Simulation summary

Task: estimate the LDA result for Mg2SiSe4 [Fd-3m, No. 227] (pressure: 1.5 GPa).
Answer: frequency of the lowest Γ-point optical mode (negative values denote imaginary frequencies) 57.12 1/cm

Q: What does PBEsol give for SrMgAg2AlIn [C2/m]?
A: The formation energy per atom is -0.27 eV atom⁻¹.

Task: estimate the HSE03+SOC result for Li2HgBr2I2 [P1].
Answer: frequency of the lowest Γ-point optical mode (negative values denote imaginary frequencies) 33.89 1/cm

Q: What does PBEsol give for Mg4CsP2As [P4/mmm, No. 123] (remark: doubtful)?
A: The static dielectric constant κ is 13.8.

Task: estimate the r2SCAN result for Y2Fe4SnSi3 [Amm2] (remark: without LO-TO splitting).
Answer: ω_max(Γ) 437 1/cm

Q: What does r2SCAN+D3(BJ) give for PtSnHfSe6 [R3, No. 146] (pressure: 1.5 GPa) (remark: without LO-TO splitting)?
A: The ω_max(Γ) is 233 1/cm.

Q: What does HSE06 give for MgTiAg4 [Cmmm]?
A: The volume per atom is 17.3 A^3/atom.

Q: What does BEEF-vdW give for LaPdMgGa2 [F222]?
A: The volume per atom is 21.4 A^3/atom.

Q: What does SCAN+rVV10 give for dititanium oxide [Pnnm, No. 58]?
A: The theoretical bandgap is 0.00 eV.

Q: What does optB88-vdW give for Ir3Cu [Cmmm, No. 65] (uniaxial strain ε = -1.2% along [100])?
A: The volume per atom is 14.1 A^3/atom.

Task: estimate the r2SCAN result for Pt2Mo-type Ni2V [Immm, No. 71].
Answer: cell parameter a 2.503 Å, lattice parameter b 3.531 Å, unit cell dimension c 7.537 Å, D_calc 8.394 g/cc, average distance from each atom to its closest neighbor 2.494 Å and shortest Ni–X distance (X in the first shell) 2.491 Å
Measurements on Ni2V (Immm) find a = 2.559, b = 3.549, c = 7.641 Å (diffraction, on the paper's own axes).

Task: estimate the PBEsol result for ZnCd3Te4 [Pmm2, No. 25].
Answer: formation energy per atom -0.38 eV atom⁻¹

Q: What does TASK give for β-cristobalite-type germanium dioxide [I-42d, No. 122] (under biaxial strain of +3% in the (001) plane)?
A: The theoretical bandgap is 5.75 eV.
In the lab, unstrained GeO2 (rutile, P42/mnm) shows a band gap of 4.68 eV.

Q: What does HSE06+D3(BJ) give for NiTe [R-3m] (+2% uniaxial strain along [1-100])?
A: The volume per atom is 19.2 A^3/atom.
Experimentally, unstrained NiTe (P63/mmc) has a volume of 18.45 Å³/atom (diffraction).

Q: What does PET-OMAD-S (machine-learned potential) give for NbZr3C2N2 [P-6m2, No. 187]?
A: The frequency of the lowest Γ-point optical mode (negative values denote imaginary frequencies) is 120.8 1/cm.

Task: estimate the vdW-DF3-opt2 result for thallium fluoride [P4/nmm, No. 129] (pressure: 0.5 GPa).
Answer: frequency of the lowest Γ-point optical mode (negative values denote imaginary frequencies) 37.37 1/cm

Task: estimate the N12 result for CaBa2Se3 [P-3m1, No. 164].
Answer: formation energy per atom -1.85 eV atom⁻¹

Task: estimate the PBEsol result for CuCo [Amm2, No. 38].
Answer: spin polarization ratio near the Fermi energy -65.23 %, G_VRH 71.15 GPa, modulus of elasticity (Hill average) 190.7 GPa, Poisson's ratio νH in the Hill approximation 0.340, aggregate compressional wave velocity VP 5.602 km s⁻¹ and aggregate shear-wave velocity VS 2.757 km s⁻¹

Task: estimate the r2SCAN+SOC result for P2Te5 [C2/m, No. 12] (remark: doubtful: it includes the strain energy of another functional's geometry).
Answer: formation energy per atom 0.15 eV atom⁻¹

Q: What does PBEsol give for SnCaS2 [P4/mmm, No. 123] (under biaxial strain of -1.5% in the (001) plane)?
A: The energy difference ΔE with respect to the unstrained lattice is 5.682 meV/atom and the avg. in-plane stress (+ = tension) is -2.634 GPa.

Q: What does r2SCAN give for MnZn2CoSe4 [P-42m] (+1.5% uniaxial strain along [001])?
A: The largest local magnetic moment (spin contribution) is 4.292 Bohr magnetons, the energy difference ΔE with respect to the unstrained lattice is 0.755 meV/atom and the tension-positive uniaxial stress is 0.698 GPa.

Task: estimate the PBEsol result for Zn7HgS6Se2 [P3m1, No. 156].
Answer: volume per atom 20.7 A^3/atom

Task: estimate the LDA (VWN) result for TaNaO2 [P63/mmc, No. 194].
Answer: average electron effective mass 3.35 m_0

Q: What does rev-vdW-DF2 give for HfBaAs2 [R-3m, No. 166]?
A: The elastic Debye temperature θD is 262.1 K.

Q: What does SevenNet-l3i5 (machine-learned potential) give for Al4InN2P3 [R3m, No. 160] (under biaxial strain of +1% in the (10-10) plane)?
A: The volume per atom is 17.6 A^3/atom.

Q: What does r2SCAN give for Ca2ZrMnO6 [Fm-3m] (on the lattice of Sr2ZrMnO6)?
A: The total magnetic moment per atom is 0.30 μ_B/atom.

Task: estimate the PET-OMAD-S (machine-learned potential) result for Al7InN5AsP2 [Pm, No. 6] (uniaxial strain ε = +2% along [010]).
Answer: volume per atom 14.6 A^3/atom

Task: estimate the B1WC result for Cs3SO4H [P-43m, No. 215].
Answer: theoretical bandgap 3.97 eV

Task: estimate the HSE06 result for CuTl3P2Te2 [P-4m2] (remark: doubtful: the run may have ended in a false, metastable or unconverged electronic or spin state).
Answer: theoretical bandgap 0.18 eV

Task: estimate the HISS result for MnCrNb2 [Fm-3m, No. 225] (uniaxial strain ε = -2% along [001]) (remark: without LO-TO splitting).
Answer: ω_max(Γ) 313 1/cm

Task: estimate the r2SCAN50 result for AlLuMgO4 [Imma, No. 74] (+2% axial strain along [010] at fixed cross-section).
Answer: theoretical bandgap 8.26 eV

Q: What does r2SCAN give for InZnAgMn [P4mm, No. 99]?
A: The frequency of the lowest Γ-point optical mode (negative values denote imaginary frequencies) is 75.91 1/cm.